r2SCAN predicts that the nickel cobalt sulfide NiCo2S4 (space group Fd-3m) has a unit-cell parameter a of 9.295 Å, a crystal density of 5.041 g cm⁻³ and an average nearest-neighbor distance of 2.182 Å. In experiments on it, a = 9.392 Å (spinel).

PBEsol gives NbNa2NO6 (space group R32) (at 7.5 GPa) a unit-cell parameter a of 5.293 Å, a cell length c of 14.54 Å, a crystal density of 3.516 g cm⁻³, an average nearest-neighbor distance of 1.650 Å, a shortest Na nearest-neighbour distance of 2.168 Å and a first-shell Na bond distance (max.) of 2.168 Å.

SevenNet-0 (machine-learned potential) gives the magnesium iron chromium oxide MgFeCr4O8 (space group Imm2) (-0.75% uniaxial strain along [100]) (remark: doubtful) a strain energy Es of 0.193 meV atom⁻¹ and a uniaxial tensile stress (negative in compression) of -0.749 GPa.

PBE predicts that the scandium aluminum nitride Sc2AlN3 (space group I4/mmm) (remark: without LO-TO splitting) has a top zone-centre optical mode of 699 cm-1.

rev-vdW-DF2 gives Ge4SSe3 (space group Pm) a calculated minimum direct energy gap of 0.998 eV.

PBEsol gives CoPtNi6 (space group Pmm2) a net magnetization of 0.8 μ_B/atom.

PBE predicts that Al2PAs (space group R3m) (+2.4% biaxial strain in the (0001) plane, other dimensions held) has a calculated band gap of 1.5 eV.

PET-OMat-S (machine-learned potential) predicts that the titanium molybdenum nitride Ti4MoN5 (space group P-6m2) has a lowest optical phonon frequency at Γ (imaginary shown as negative) of 111.3 cm-1.

PBE gives the copper oxide CuO2 (space group Fd-3m) (-1% biaxial strain in the (001) plane) a mean atomic volume of 12 Å³ per atom. In experiments on unstrained CuO2 (Fmmm), the volume is 18.93 Å³/atom (diffraction).

HSE06@PBE gives a nanosheet of Ga3As3H2 (on the lattice of Ga3P3H2) (remark: doubtful) a VBM depth below vacuum of 3.6 eV.

PET-MAD-S 1.6 (machine-learned potential) gives rutile SnO2 (remark: without LO-TO splitting) a top zone-centre optical mode of 760 cm-1. As measured, it has a highest zone-centre phonon of 777 cm⁻¹ (rutile, single crystal, B2g mode).

GW (G0W0 from PBE) predicts that InAl2N3 (space group Immm) has a calculated minimum direct energy gap of 3.659 eV.

MACE-MPA-0 (machine-learned potential) gives TiMg2GeO6 (space group R3) (remark: without LO-TO splitting) a top zone-centre optical mode of 684 cm-1.

r2SCAN predicts that the Cu-Ni compound Cu5Ni (space group P-6m2) has a net magnetization of 0.0 μ_B/atom.

PBE+D3(BJ) predicts that Sb2SSeTe (space group R3m) (-1.5% biaxial strain in the (0001) plane) has a lowest optical phonon frequency at Γ (imaginary shown as negative) of 49.39 cm-1.

PBEsol gives PbEuSeTe (space group R3m) a net magnetization of 1.8 μ_B/atom.